First-principles data

According to PBEsol, NbCr6Mo [No. 123] has a formation energy per atom of 0.06 eV atom⁻¹.

At the MACE-MPA-0 (machine-learned potential) level, Mg2Hg2S3Se [No. 35] shows a bulk modulus B0 of 48 GPa.

According to SCAN0, Mg4CdSnS6 [No. 10] has a calculated smallest direct gap of 3.641 eV.

According to LDA, Na3Sc3Ga2N6 [No. 174] (remark: doubtful: it includes the strain energy of another functional's geometry) has a formation energy per atom of -0.72 eV atom⁻¹.

According to PBEsol+SOC, Fe2Co3Ge [No. 12] has a N(E) within ~0.2 eV of EF of 0.966 states/eV per atom, a highest spin magnetic moment among all atomic sites of 2.445 μ_B and a max. abs. orbital moment on a single atom of 0.064 μ_B.

According to PBEsol, Ti2TaSn [No. 131] (+1% biaxial strain in the (001) plane) has a cell volume per atom of 17.9 Å³/atom.

At the LDA+U level, BaAl2Zr2O8 [P-3] shows an effective mass of electrons of 0.51 m0.

According to LDA, simple cubic barium bismuth oxide (at 2 GPa) has a cell volume per atom of 15.8 Å³/atom. In experiments on BaBiO3 (C2/m) at ambient pressure, the volume is 16.42 Å³/atom (diffraction).

According to PBEsol, stannite-type CuMn2InSe4 (-1% uniaxial strain along [110]) has a calculated smallest direct gap of 0.832 eV.

According to PBEsol, Fe6CoSi [No. 123] (+1% biaxial strain in the (110) plane) has a cell volume per atom of 10.9 Å³/atom.

According to MACE-MPA-0 (machine-learned potential), manganese aluminium boride MAB phase [No. 65] has a formation energy per atom of -0.51 eV atom⁻¹.

At the MACE-MPA-0 (machine-learned potential) level, Mo5CoPd3Pt [No. 25] shows a wavenumber of the lowest-lying optical phonon at the Brillouin zone centre (negative if imaginary) of 49.24 cm^-1.

At the PBEsol level, NbMo2O6 [No. 136] (+1.5% biaxial strain in the (100) plane) shows a N(E) within ~0.4 eV of EF of 0.403 states/eV per atom, an elastic strain energy of 3.621 meV atom⁻¹ and an avg. in-plane stress (+ = tension) of 3.621 GPa.

At the BLYP level, Pd5Al [No. 59] shows a N(E) within ~0.4 eV of EF of 0.808 states/eV per atom.

At the PBEsol level, iron platinum (FePt) [No. 51] shows a N(E) within ~0.4 eV of EF of 0.832 states/eV per atom and a highest spin magnetic moment among all atomic sites of 2.785 μ_B. In experiments on FePt (P4/mmm), the ordered moment is 2.8 μB (for Fe).

At the r²SCAN+D4+SOC level, ordered CdSe0.125Te0.875 [No. 25] shows a formation energy per atom of -0.55 eV atom⁻¹.

At the HISS level, Rb2TlTb3S6 [No. 12] shows a highest spin magnetic moment among all atomic sites of 5.986 μ_B.

At the AM05 level, gold (Au) shows a N(E) within ~0.2 eV of EF of 0.291 states/eV per atom and a mean carrier speed at the Fermi energy of 13.23 10⁵ m/s.

According to r²SCAN+rVV10, CHF3 [No. 173] (at 8 GPa) (remark: doubtful) has a mh* (harmonic average over directions) of 9.003 m0.

At the HSE06 level, Rh4PtSi2 [No. 166] (remark: without LO-TO splitting) shows a highest optical phonon frequency at Γ of 328 cm^-1.

At the HSE06 level, Ga3AuO6 [No. 2] shows a calculated electronic band gap of 3.22 eV.

At the MS-PBEl level, Y2ScIrAl3Sn2 [No. 38] (remark: doubtful: it includes the strain energy of another functional's geometry) shows a formation energy per atom of -0.81 eV atom⁻¹.

At the PET-OMat-S (machine-learned potential) level, Nb5WCo4 [No. 123] (-0.75% uniaxial strain along [001]) (remark: doubtful: it relaxed to a cell whose proportions differ from the given one's by over 8%) shows a cell volume per atom of 15.3 Å³/atom.

At the optB88-vdW level, RuNiCu [No. 44] (+1.6% uniaxial strain along [010]) shows a N(E) within ~0.2 eV of EF of 1.606 states/eV per atom, a mean carrier speed at the Fermi energy of 1.978 10⁵ m/s, an elastic strain energy of 1.211 meV atom⁻¹ and a uniaxial stress σ (positive in tension) of 1.571 GPa.